According to r2SCAN meta-GGA, the neutral Ti vacancy in Ge1 Si3 Ti2 (space group Pmmn) (under titanium-rich conditions) has a formation energy of 2.68 eV.

At the DFT (PBEsol) level, the (411) facet of Pt8 V1 (space group I4/mmm) shows a work function of 5.44 eV.

According to r2SCAN meta-GGA, As1 Ba2 Pd1 (space group P2_1/m) has a largest atomic moment of 0.03 μB, a magnetisation of 0.03 T and a size of the spin polarisation at Fermi level of 9 %.

At the r2SCAN+rVV10 level, Ba7 Hf4 O17 (space group C2/c) shows a bulk modulus of 131 GPa.

According to a learned potential, on a structure that the potential relaxed and DFT didn't, Co2 Hf1 Ni1 (space group P4/mmm) has a volume by a learned potential, on a structure that it relaxed and DFT didn't of 12.78 Å³ per atom, a formation energy by a learned potential, on a structure that it relaxed and DFT didn't of -0.283 eV per atom and an energy above rivals by a learned potential, on a structure that it relaxed and DFT didn't of 77 meV per atom.

According to r2SCAN meta-GGA, TlTa6S4 (space group Pmc21) has a volume of 21.2 Å³/atom.

At the r2SCAN+rVV10 level, Mg8Hg6AlRuTe16 (space group Cm) shows a bulk modulus of 41 GPa.

According to HSE06 hybrid DFT, Cu1 Li3 S2 (space group Ibam) has a volume of 16.1 Å³/atom.

According to r2SCAN meta-GGA, Ge2 La1 S8 Sc8 (space group P2/m) has a magnetic moment of 0.00 μB/atom.

At the r2SCAN+rVV10 level, Co2 Cu1 In7 (space group I4/mmm) shows a volume of 19.7 Å³/atom.

At the r2SCAN meta-GGA level, the (110) facet of Co8 Mn3 Si5 (space group Pm-3m) shows a surface energy of 2.22 J/m2.

According to HSE06 with spin-orbit coupling, K2AgBi (space group Cmcm) has an excess of the least direct gap over the band gap by HSE06 with spin-orbit coupling of 0.16 eV and a narrowing of HSE06's band gap by spin-orbit coupling of 0.25 eV.

According to r2SCAN meta-GGA, Co12 Li2 Ni7 (space group P3m1) has a formation energy of 0.02 eV/atom.

According to r2SCAN meta-GGA, the (101) facet of Ba2 Cd3 O5 (space group Immm) has a surface energy of 0.76 J/m2.

At the r2SCAN+rVV10 level, B2 La1 Os2 (space group I4/mmm) shows a volume of 16.2 Å³/atom.

At the r2SCAN meta-GGA level, the dilute limit of O doping in Er4 N4 W1 (space group P4/nmm) shows a heat of solution of O on N's site of -7.41 eV, a heat of solution of O on N's site at saturation of -0.30 eV and a change of volume by one atom of O on N's site of -2.6 Å³.

At the r2SCAN+rVV10 level, Li1 P3 Sn1 Th1 (space group P-3m1) shows a shear modulus of 25 GPa and a Young's modulus of 63 GPa.

According to r2SCAN meta-GGA, BeGa2N2 (space group Cm) has a density of 5.21 g/cm³ and a cohesive energy of 4.33 eV/atom.

According to r2SCAN+rVV10, Bi2 In4 Sn1 Te1 (space group P-42m) has a volume of 36.9 Å³/atom.

At the r2SCAN meta-GGA level, the (001) facet of Mo1 Si1 Tb1 (space group P4/nmm) shows a work function of 2.86 eV.

According to r2SCAN meta-GGA, Ca1 Pd5 (space group P6/mmm) has a magnetic moment of 0.00 μB/atom.

At the DFT (PBEsol) level, Na1 Sc1 Te1 (space group I4/mmm) (remark: the magnetic order is undecided) shows a magnetic moment of 0.00 μB/atom.

According to r2SCAN+U, Mg8 Mo16 N1 O31 (space group Cm) has a density of 5.51 g/cm³ and an energy above competing phases of 23 meV/atom.

According to r2SCAN meta-GGA, Fe4 Ge1 Si1 Ti2 (space group P4/mmm) has a shear modulus of 162 GPa and a Young's modulus of 396 GPa.

According to r2SCAN meta-GGA, Fe1 Mo20 Si42 (space group Immm) has a calculated band gap of 0.00 eV.

At the r2SCAN+U+rVV10 level, O6 Te1 W1 (space group Pn-3) shows a volume of 12.3 Å³/atom.

At the r2SCAN+rVV10 level, TlBa22BiTh8S56 (space group Cm) shows a density of 4.75 g/cm³ and a cohesive energy of 5.06 eV/atom.

In experiments on Gd2O3 (C2/m), the optical gap is 5.1 eV (roughly, at an unstated temperature, by electron energy-loss spectroscopy, on a thinned polycrystal). At the HSE06 hybrid DFT level, monoclinic gadolinium(III) oxide shows a calculated band gap of 5.35 eV.

At the HSE06 hybrid DFT level, MgBeAl4Si2N8 (space group Pm) shows a calculated least direct gap of 6.12 eV.

At the r2SCAN meta-GGA level, Ir3 La1 (space group R-3m) shows a shear modulus of 46 GPa and a Young's modulus of 127 GPa.

According to r2SCAN meta-GGA, La3Ga3V2O12 (space group Ia-3d) has a shear modulus of 68 GPa and a Young's modulus of 178 GPa.

At the HSE06+D3 level, Al2 Ga1 Hg2 In1 S8 (space group P-4) shows a volume of 22.3 Å³/atom.